HSEsol predicts that NaLiSe2 in P3m1 (using the NaLiS2 cell parameters) has a theoretical band gap of 1.15 eV.
r²SCAN predicts that TiTaW6 in Pmmm (+1.6% biaxial strain in the (001) plane, other dimensions held) has a density of electronic states g(E) within roughly 0.2 eV on either side of the Fermi level of 0.547 states/eV per atom, a strain energy of 15.44 meV atom⁻¹ and a direction-averaged in-plane stress σip (positive for tension) of 9.560 GPa.
GGA-PBE predicts that HfGeO4 in P-4m2 (remark: doubtful: the cell is unstable against strain in DFT) has an elastic tensor component C11 of 238.8 GPa, an elastic tensor component C12 of 259.6 GPa, an elastic tensor component C13 of 72.76 GPa, an elastic tensor component C33 of 179.0 GPa and an elastic tensor component C44 of -663.9 GPa.
r²SCAN predicts that Be4TeO7 in F-43m (under biaxial strain of -1.5% in the (111) plane) has a theoretical band gap of 2.31 eV.
LDA gives InSb in P4/nmm (using the InBi cell parameters) (remark: doubtful) a N(EF) of 0.341 states/eV per atom and a mean Fermi speed of 5.490 10⁵ m/s.
GLLB-SC gives SnSiO4 in P2_1/c (under biaxial strain of +2.4% in the (001) plane) a direction-averaged hole mass mh (harmonic mean) of 1.736 m_0.
MS2 predicts that Pt in Fm-3m has an atomic volume of 14.9 Å³ per atom. Experimentally, it has a volume of 15.09 Å³/atom (diffraction).
HSE03 gives HfSn3S8 in P-4m2 (under 3 GPa) a theoretical band gap of 0.17 eV.
r²SCAN predicts that PtZnSn8 in C222 has a density of electronic states g(E) within roughly 0.2 eV on either side of the Fermi level of 0.403 states/eV per atom.
GGA-PBE predicts that Cu2Hg2N in P4/mmm has a ρ_calc of 10.12 g/cm^3, a mean nearest-neighbour (NN) spacing of 2.258 Å, an a-axis length of 3.875 Å, a cell length c of 5.924 Å and a mean distance between the Hg site and its first-shell neighbors of 2.784 Å.
PET-OMat-S (machine-learned potential) gives CsK in Pm-3m (under biaxial strain of -3% in the (001) plane, other dimensions fixed) (remark: without LO-TO splitting) a highest phonon wavenumber at q = 0 (without LO–TO splitting) of 65 1/cm.
r²SCAN+rVV10 predicts that an atomically thin sheet of InGaSe2 has a conduction-band effective mass of 0.17 m_0.
r²SCAN predicts that MoP in I4_1md (remark: without LO-TO splitting) has a highest phonon wavenumber at q = 0 (without LO–TO splitting) of 440 1/cm. As measured, MoP (P-6m2) has a highest zone-centre phonon of 409 cm⁻¹ (single crystal, Raman at room temperature).
MACE-MPA-0+D3(BJ) (machine-learned potential) predicts that CsBaClBr2 in P4/mmm has an incompressibility of 16 GPa.
PBE+D3(BJ) predicts that In3GaP2As2 in Amm2 has a theoretical minimum direct band gap of 0.167 eV.
SevenNet-0 (machine-learned potential) predicts that Pd4GeSi3 in Pm (remark: doubtful: it relaxed to a cell whose proportions differ from the given one's by over 8%) has an atomic volume of 15.3 Å³ per atom.
PET-MAD-S 1.6+D3(BJ) (machine-learned potential) gives HfSSe in C2/m a frequency of the lowest Γ-point optical mode (negative values denote imaginary frequencies) of 56.08 1/cm.
PET-MAD-S 1.6 (machine-learned potential) predicts that TaPbSe2 in P-6m2 (at 2 GPa) has an atomic volume of 24.0 Å³ per atom. Experimentally, TaPbSe2 (P-6m2) at ambient pressure has a volume of 23.96 Å³/atom (diffraction).
PET-OMAD-S (machine-learned potential) gives MgSnN2 in P3m1 (under 5 GPa) (remark: without LO-TO splitting) a highest phonon wavenumber at q = 0 (without LO–TO splitting) of 675 1/cm.
r²SCAN predicts that CdZnSSe in P3m1 (under uniaxial strain of -2.4% in the [0001] direction, other dimensions fixed) has a frequency of the lowest Γ-point optical mode (negative values denote imaginary frequencies) of 41.64 1/cm.
rev-vdW-DF2 predicts that NbTa2Si6 in C222 (remark: doubtful: it includes the strain energy of another functional's geometry) has a formation enthalpy of -0.49 eV per atom.
GGA-PBE gives NaLaZr2O6 in P4/mmm (under 6 GPa) an atomic volume of 13.6 Å³ per atom.
GGA-PBE gives In4P3As in Amm2 (+1.5% shear strain between [100] and [001]) a mean nearest-neighbour (NN) spacing of 2.589 Å, a minimum first-shell coordination distance d_min of In of 2.577 Å and a maximum distance from In to its first-shell neighbors of 2.650 Å.
GGA-PBEsol gives Co3Au3Sn2 in R-3m an a-axis length of 4.086 Å, a ρ_calc of 12.74 g/cm^3 and a mean nearest-neighbour (NN) spacing of 2.568 Å.
HSE06@PBE gives Mg2GeSnN4 in Pc a theoretical minimum direct band gap of 2.806 eV.
GFN1-xTB (tight binding) gives WTi2V2C5 in R3m (under biaxial strain of +0.8% in the (0001) plane) a strain energy of 1.984 meV atom⁻¹ and a direction-averaged in-plane stress σip (positive for tension) of 3.905 GPa.
GGA-PBE predicts that an atomically thin sheet of MoS2 (under an in-plane biaxial strain of -2%) has a strain energy of 11.63 meV atom⁻¹ and a mean normal membrane stress (tension positive) of -2.995 N/m.
GGA-PBE gives InGaP2 in P3m1 (-3% uniaxial strain along [1-100], other dimensions held) a mean nearest-neighbour (NN) spacing of 2.427 Å, a minimum first-shell coordination distance d_min of Ga of 2.363 Å and a maximum distance from Ga to its first-shell neighbors of 2.433 Å.
GGA-PBE predicts that SnSi2C3 in Imm2 (using the GeSi2C3 cell parameters) has a mean nearest-neighbour (NN) spacing of 1.823 Å and a mean distance between the tin site and the 2 closest atoms of 2.085 Å.
SevenNet-l3i5 (machine-learned potential) gives CoFe in R-3m an atomic volume of 11.0 Å³ per atom. Experimentally, CoFe (Pm-3m) has a volume of 11.66 Å³/atom (diffraction).
GGA-PBE predicts that Sc3InN4 in C2/m (under uniaxial strain of -0.75% in the [001] direction) has an a-axis length of 14.04 Å, a unit cell dimension b of 3.238 Å, a cell length c of 10.57 Å, a ρ_calc of 5.371 g/cm^3, a mean nearest-neighbour (NN) spacing of 2.240 Å and a minimum first-shell coordination distance d_min of N of 2.202 Å.
r²SCAN gives In2O3 in Pbcn an atomic volume of 12.4 Å³ per atom. When In2O3 (R-3c) is measured, the volume is 12.61 Å³/atom (diffraction).